First-principles data

With r2SCAN+U, we obtain for MoSi2O6 [C2/c] an atomic volume of 12.3 A^3/atom.
Calculations on Zr2O [Pbcn] with DFT (r2SCAN) yield an atomic volume of 15.9 A^3/atom.
With DFT (r2SCAN), we obtain for Y6Bi17VO36 [P1] (no spin) an atomic volume of 16.8 A^3/atom.
Calculations on ScInTe3 [Cmc2_1] with r2SCAN+rVV10 yield an atomic volume of 33.1 A^3/atom.
With r2SCAN+U+rVV10, we obtain for CaNi4O8 [R-3m] an atomic volume of 11.8 A^3/atom.
With DFT (r2SCAN), we obtain for Re2Co21B6 [Fm-3m] an atomic volume of 9.6 A^3/atom. In experiments on it, the volume is 10.02 Å³/atom (diffraction).
With rev-vdW-DF2, we obtain for TaHSe [R-3m] an atomic volume of 14.6 A^3/atom.
Calculations on Ca4Ni3C4N [C2/m] with DFT (r2SCAN) yield an atomic volume of 15.3 A^3/atom.
With r2SCAN+rVV10, we obtain for Sm5Bi4Te [I4/m] an atomic volume of 32.2 A^3/atom.
With DFT (r2SCAN), we obtain for Ti4MoGe3 [I4/mcm] an atomic volume of 15.7 A^3/atom.
With hybrid DFT (HSE06), we obtain for Ni16ScTi7O32 [P-43m] an atomic volume of 10.4 A^3/atom.
With DFT (r2SCAN), we obtain for BeCdSn2P4 [I-4] an atomic volume of 22.5 A^3/atom.
Calculations on Zr2N2S [P6_3/mmc] with hybrid DFT (HSE06) yield an atomic volume of 14.4 A^3/atom. In experiments on it, the volume is 14.47 Å³/atom (diffraction).
With DFT (r2SCAN), we obtain for Na2Mn2C12O12·2H2O [P2_1/c] an atomic volume of 11.1 A^3/atom.
With DFT (r2SCAN), we obtain for hexagonal lithium peroxide [P6_3/mmc] an atomic volume of 8.0 A^3/atom. Measurements on it find a volume of 8.47 Å³/atom (diffraction).
With r2SCAN+rVV10, we obtain for CdGaSbTe [R3m] an atomic volume of 31.3 A^3/atom.
With DFT (r2SCAN), we obtain for Pd2Pt8Zn [C2/m] an atomic volume of 15.0 A^3/atom.
Calculations on Sc9In3N2 [P-3m1] with r2SCAN+rVV10 yield an atomic volume of 19.2 A^3/atom.
With r2SCAN+U, we obtain for Ba8V7O22 [C2/m] an atomic volume of 15.0 A^3/atom. Experiment gives Ba8V7O22 (R-3m) a volume of 14.90 Å³/atom (diffraction).
With DFT (r2SCAN), we obtain for Sc4Ti3SnO14 [R-3m] an atomic volume of 11.0 A^3/atom.
Calculations on CrSn7O16 [C2] with r2SCANh yield an atomic volume of 11.4 A^3/atom.
With DFT (r2SCAN), we obtain for Zr2Ru5Si3 [R-3m] an atomic volume of 14.2 A^3/atom.
Calculations on ErCuAs2 [P4/nmm] with r2SCAN+rVV10 yield an atomic volume of 18.0 A^3/atom. Experimentally, it has a volume of 18.30 Å³/atom (293 K, diffraction).
With DFT (r2SCAN), we obtain for AgIn3P2Te2 [Cm] an atomic volume of 29.6 A^3/atom.